First-principles data

1. Nb3V2CN4 [Amm2]: PET-MAD-S 1.6 (machine-learned potential) volume 10.1 Å3/atom
2. SnGeSi$_2$O$_8$ [Pmmm], +2.4% uniaxial strain parallel to [010]: rSCAN volume 9.5 Å3/atom
3. InGa3SeS3 [P3m1]: rSCAN (remark: doubtful: it includes the strain energy of another functional's geometry) E$_{form}$ -0.73 eV/atom
4. SbI$_3$, two-dimensional structure, -0.8% in-plane biaxial strain: PET-OMat-S (machine-learned potential) (remark: without LO-TO splitting) highest optical phonon frequency at Γ 170 cm⁻¹
5. ordered Si$_{0.5}$Ge$_{0.5}$ [Cm]: GFN1-xTB (tight binding) volume 23.1 Å3/atom
6. HfZr2S3Se3 [P3m1], -1.5% uniaxial strain along [11-20]: HSE06 theoretical E$_g$ (direct) 1.890 eV
7. CdHg$_2$ZnS$_4$ [Amm2], (100) plane strained biaxially by +4.5%: Stillinger-Weber (force field) volume 24.9 Å3/atom
8. L10-ordered FePt, (001) plane strained biaxially by -0.5%: MEAM (force field) (remark: without LO-TO splitting) highest optical phonon frequency at Γ 224 cm⁻¹
9. KLaTi$_2$O$_6$ [P4/mmm], (001) plane strained biaxially by +1%: LDA strain-induced change in total energy 2.638 meV per atom, average in-plane stress (tensile positive) 3.933 GPa
10. Sn3ZrSe8 [P-3m1], on the lattice of Sn3GeSe8: vdW-DF-C09 theoretical energy band gap 0.17 eV
11. BaSrTi$_2$O$_6$ [Cm], (001) plane strained biaxially by -3%: MACE-MPA-0 (machine-learned potential) volume 12.8 Å3/atom
12. FeCo$_2$Pt [Cm], -0.75% uniaxial strain parallel to [001]: PBE N(E) within ~0.4 eV of E$_F$ 1.099 states/eV per atom, spin polarization near E$_F$ -56.57 %, maximum site-projected spin moment 2.806 μB, strain-induced change in total energy 0.718 meV per atom, σ$_{uniaxial}$ (tensile > 0) -2.263 GPa
13. TaWS$_2$Se$_2$, two-dimensional structure, +1.6% in-plane uniaxial strain perpendicular to the shortest lattice vector: r2SCAN (remark: doubtful) workfunction 5.73 eV
14. C54 TiSi$_2$ [Fddd], pressurized to 16 GPa: PBEsol N(E) within ~0.2 eV of E$_F$ 0.340 states/eV per atom
15. WS$_2$ [P6$_3$/mmc]: PBE+D3(BJ) (remark: without LO-TO splitting) highest optical phonon frequency at Γ 438 cm⁻¹ [experiment: highest zone-centre phonon 438.3 cm⁻¹ (powder, 300 K, infrared reflectance)]
16. TaWCN [Pmm2], +1.5% uniaxial strain parallel to [001]: PBE first-shell Ta bond distance (max.) 2.267 Å, avg. transverse strain ε$_T$ -0.322 %
17. Hf$_3$S$_3$Te$_2$Se [P31m], +1% uniaxial strain parallel to [11-20]: PBE+D3(BJ) strain-induced change in total energy 0.631 meV per atom, σ$_{uniaxial}$ (tensile > 0) 0.961 GPa
18. HfSn$_2$S$_5$Se [P3m1]: PBE0@PBE theoretical E$_g$ (direct) 2.845 eV
19. ScB$_2$N$_3$ [Cmcm], pressurized to 4 GPa: rev-vdW-DF2 directionally averaged hole effective mass (harmonic mean) 0.930 m_0
20. ordered Zr$_{0.5}$Ti$_{0.5}$Si [Pmmn]: PBE N(E) within ~0.2 eV of E$_F$ 0.436 states/eV per atom
21. SiO$_2$ [I4$_1$/amd]: PBE+D3(BJ) ΔE relative to P3221 59.22 meV per atom
22. SnPtS$_2$Te$_2$, two-dimensional structure: r2SCAN (remark: doubtful) ionization potential 4.50 eV
23. TiGeO$_4$ [F-43m], pressurized to 6 GPa: B3PW91 theoretical E$_g$ (direct) 6.858 eV
24. SrFe$_2$Ta$_2$O$_9$ [Cmc2$_1$]: r2SCAN net magnetization 0.00 μB per atom
25. HfWTi2O8 [Cm], +3% uniaxial strain along [010]: r2SCAN volume 13.0 Å3/atom
26. Mn2PCl [R-3m], at 6 GPa: PBE cell length a 3.595 Å, lattice parameter c 17.44 Å, density ρ 4.499 g/cm³, average distance from each atom to its closest neighbor 2.442 Å, smallest first-neighbour distance of phosphorus 2.328 Å, first-shell P bond distance (max.) 2.329 Å
27. InAlS$_3$ [R3c], +2% biaxial strain parallel to (0001), zero out-of-plane strain: PBE0@PBE theoretical E$_g$ (direct) 3.114 eV
28. AsI$_3$ [R-3], pressurized to 1 GPa: r2SCAN+D3(BJ) (remark: doubtful) directionally averaged hole effective mass (harmonic mean) 0.904 m_0
29. ordered Si$_{0.125}$Ge$_{0.875}$ [P-43m]: Tersoff (force field) volume 22.3 Å3/atom
30. Sn$_2$GeSiO$_8$ [P2/m]: PBE volume 10.7 Å3/atom
31. Ga$_5$InN$_6$ [R3]: HSE06 theoretical E$_g$ (direct) 2.591 eV
32. TaNbSe5 [Cm]: PBE cell length a 10.17 Å, unit cell dimension b 8.614 Å, lattice parameter c 6.694 Å, density ρ 4.979 g/cm³, average distance from each atom to its closest neighbor 2.402 Å, β (conventional cell) 130.5 degrees